Task: estimate the r²SCAN result for full-Heusler SnTiRu$_2$ (lattice parameters set to Ru$_2$FeSn values).
Answer: longitudinal speed of sound in a polycrystal 6.561 km/s, transverse speed of sound in a polycrystal 3.599 km/s and elastic Debye temperature 486.6 K

Q: What does GGA-PBEsol give for PdPtSi$_2$ (Pmn2$_1$) (uniaxial [100] strain of -0.5%)?
A: The density of states within about 0.2 eV of the Fermi level is 0.259 states/eV per atom, the energy relative to the unstrained cell is 0.190 meV/atom and the uniaxial stress, positive in tension is -0.584 GPa.

Q: What does GGA-PBE give for Ti$_3$ZrN$_4$ (C2/m)?
A: The density of states within about 0.2 eV of the Fermi level is 0.424 states/eV per atom.

Q: What does PET-OMAD-S+D3(BJ) (machine-learned potential) give for cadmoselite (CdSe)?
A: The lowest optical phonon at the zone centre (negative if imaginary) is 27.90 cm⁻¹.

Task: estimate the GGA-PBEsol result for AlGaN$_2$ (P3m1) (P3m1 ordering, 33% unlike pairs).
Answer: calculated band gap 2.71 eV

Task: estimate the GGA-PBE result for CoPt2NiAl4 (Amm2).
Answer: density of states within about 0.2 eV of the Fermi level 0.450 states/eV per atom

Task: estimate the GGA-PBEsol result for Sn$_2$GeC$_7$ (Imm2).
Answer: density of states within about 0.2 eV of the Fermi level 0.136 states/eV per atom

Q: What does GGA-PBE give for TiO$_2$ (anatase) (under 12 GPa pressure) (remark: without LO-TO splitting)?
A: The top optical phonon is 645 cm-1.
In experiments on TiO2 (anatase, I41/amd) at ambient pressure, the highest zone-centre phonon is 639 cm⁻¹ (powder, Raman).

Task: estimate the PBE+U result for FeCdRb$_2$F$_6$ (P4/mmm).
Answer: net moment 0.00 μB/atom

Task: estimate the PET-OMat-S (machine-learned potential) result for In$_6$N$_2$As$_3$Sb (P3m1) (uniaxial [11$\bar{2}$0] strain of -3%).
Answer: volume 25.5 Å³/atom

Q: What does GGA-PBEsol give for SnIn$_3$Cu$_2$Au$_2$ (Pmm2) (remark: doubtful: it includes the strain energy of another functional's geometry)?
A: The energy of formation is -0.08 eV/atom.

Q: What does MACE-MPA-0 (machine-learned potential) give for tetragonal InAgSe$_2$?
A: The lowest optical phonon at the zone centre (negative if imaginary) is 27.53 cm⁻¹.

Task: estimate the r²SCAN result for CrW$_4$ (R$\bar{3}$m) (ε$_{biax}$ = -3% in the (11$\bar{2}$0) plane, all other strains zero).
Answer: density of states within about 0.2 eV of the Fermi level 0.466 states/eV per atom, energy relative to the unstrained cell 66.70 meV/atom and mean in-plane stress, positive in tension -25.50 GPa

Q: What does GGA-PBE give for AlNi$_4$Y (P$\bar{6}$m2)?
A: The lattice constant a is 5.064 Å, the lattice constant c is 3.865 Å, the density is 6.784 g/cm³, the mean distance to the nearest neighbour is 2.501 Å, the shortest distance from Al to its first shell of neighbours is 2.435 Å and the longest distance from Al to its first shell of neighbours is 2.435 Å.

Task: estimate the GGA-PBE result for CrCoNi2B4 (Pm) (+0.75% biaxial strain in the (001) plane).
Answer: longest distance from Cr to its first shell of neighbours 2.197 Å and strain normal to the (001) plane -0.901 %

Task: estimate the rev-vdW-DF2 result for K2PdCl4 (P4/mmm) (+1.5% biaxial strain in the (001) plane) (remark: without LO-TO splitting).
Answer: top optical phonon 317 cm-1
Experimentally, unstrained K2PdCl4 (P4/mmm) has a highest zone-centre phonon of 332 cm⁻¹ (powder, far-infrared spectrum).

Task: estimate the GGA-PBEsol result for RbSn2PCl6 (P4/mmm).
Answer: energy of formation -0.63 eV/atom

Q: What does EAM (force field) give for CuTi (R$\bar{3}$m) (remark: doubtful: it relaxed to a cell whose proportions differ from the given one's by over 8%)?
A: The shear modulus (Hill average) is 29.02 GPa, the Young's modulus (Hill average) is 78.65 GPa, the elastic constant C11 is 159.9 GPa, the elastic constant C12 is 71.08 GPa, the elastic constant C13 is 51.76 GPa and the elastic constant C33 is 147.3 GPa.
In the lab, CuTi (amorphous) shows a Young's modulus of 98.1 GPa.

Task: estimate the GGA-PBE result for Cu$_3$Ni$_2$ (C2/m) ((100) in-plane biaxial strain of +0.75%) (remark: doubtful).
Answer: density of states within about 0.2 eV of the Fermi level 0.780 states/eV per atom

Q: What does PBE0@PBE give for AlB$_2$N$_3$ (Fmm2) (under 3 GPa pressure)?
A: The calculated smallest direct gap is 5.481 eV.

Task: estimate the SevenNet-l3i5+D3(BJ) (machine-learned potential) result for HfSSe (P3m1) (sheared by +6.75% between the [1$\bar{1}$00] and [0001] axes).
Answer: lowest optical phonon at the zone centre (negative if imaginary) 112.5 cm⁻¹

Q: What does r²SCAN give for Ga3Al3As2Sb4 (Cm) (-1.6% biaxial strain in the (100) plane)?
A: The hole mass (harmonic mean over directions) is 0.197 m_e, the energy relative to the unstrained cell is 5.880 meV/atom and the mean in-plane stress, positive in tension is -2.195 GPa.

Task: estimate the MS2 result for WP$_2$ (C2/m) (remark: doubtful: it includes the strain energy of another functional's geometry).
Answer: energy of formation -0.33 eV/atom

Q: What does revPBE give for AlBaSiH (P3m1) ((0001) in-plane biaxial strain of -0.5%)?
A: The energy relative to the unstrained cell is 0.546 meV/atom and the mean in-plane stress, positive in tension is -0.679 GPa.

Q: What does r²SCAN+rVV10 give for CdGeO$_2$ (Pnma) (remark: doubtful: it includes the strain energy of another functional's geometry)?
A: The energy of formation is -1.16 eV/atom.

Q: What does GGA-PBEsol give for SrZrO3 (Pm-3m) (on the lattice of BaZrO3)?
A: The mean electronic relative permittivity is 4.668, the long-wavelength refractive index (mean over directions) is 2.161 and the birefringence (extraordinary less ordinary index) is 0.000.

Task: estimate the GGA-PBE result for GaIn$_2$YO$_6$ (R3) (remark: doubtful).
Answer: hole mass (harmonic mean over directions) 2.901 m_e

Q: What does GGA-PBEsol give for BaK2S2 (P-3m1) (+0.5% uniaxial strain along [11-20])?
A: The mean electron mass is 0.32 m_e.

Q: What does PET-OMat-S (machine-learned potential) give for BeCd$_2$MgS$_4$ (P3m1) (remark: without LO-TO splitting)?
A: The top optical phonon is 588 cm-1.

Q: What does HSE06@PBE give for ZrSi$_5$C$_4$Ge$_2$ (R3)?
A: The calculated band gap is 1.04 eV.

Q: What does GGA-PBEsol give for AlGa$_5$N$_6$ (P3m1)?
A: The shear modulus (Hill average) is 108.8 GPa, the Young's modulus (Hill average) is 274.3 GPa, the elastic constant C11 is 350.1 GPa, the elastic constant C12 is 129.7 GPa and the elastic constant C13 is 94.73 GPa.

Task: estimate the GGA-PBEsol result for ordered InGa₀.₅Al₀.₅O₃ (P6̄m2).
Answer: lowest optical phonon at the zone centre (negative if imaginary) 87.40 cm⁻¹, mean electronic relative permittivity 4.231, long-wavelength refractive index (mean over directions) 2.057 and birefringence (extraordinary less ordinary index) -0.022